Simulation summary

* orthorhombic AgCuS (copper silver sulfide) in Pnma, no. 62: r²SCAN atomic volume 17.8 Å³/atom; vs experiment: AgCuS (Pmc21): volume 17.58 Å³/atom (13 K, diffraction)
* monoclinic Zr₄GeTe₅ in C2/m, no. 12: r2SCAN+rVV10 atomic volume 27.4 Å³/atom
* monoclinic Hf₄CO in P2₁/c, no. 14: PBEsol atomic volume 15.4 Å³/atom
* triclinic Cs₈CoAu₈I₁₆Br₇ in P1, no. 1: r2SCAN+rVV10 atomic volume 38.5 Å³/atom
* KV3O8 in P21/m: r2SCAN+rVV10 atomic volume 12.8 Å³/atom
* triclinic HfGe₁₅Te₈Se₈ in P1, no. 1: r²SCAN atomic volume 27.1 Å³/atom
* trigonal Co₂AlSi₂ in P3̄m1, no. 164: LDA atomic volume 11.7 Å³/atom
* orthorhombic ScNiB₂ in Pnma, no. 62: r²SCAN atomic volume 10.3 Å³/atom
* rhombohedral AgScSe₂ in R3m, no. 160: r²SCAN atomic volume 23.8 Å³/atom
* wurtzite lithium bromide in P6₃mc, no. 186: r²SCAN atomic volume 25.0 Å³/atom; vs experiment: LiBr (Fm-3m): volume 20.81 Å³/atom (diffraction)
* tetragonal Y₂CuSb₄ in P4/nmm, no. 129: r2SCAN+rVV10 atomic volume 24.6 Å³/atom
* rhombohedral Ca₂RhZn₆ in R3̄m, no. 166: r²SCAN atomic volume 17.7 Å³/atom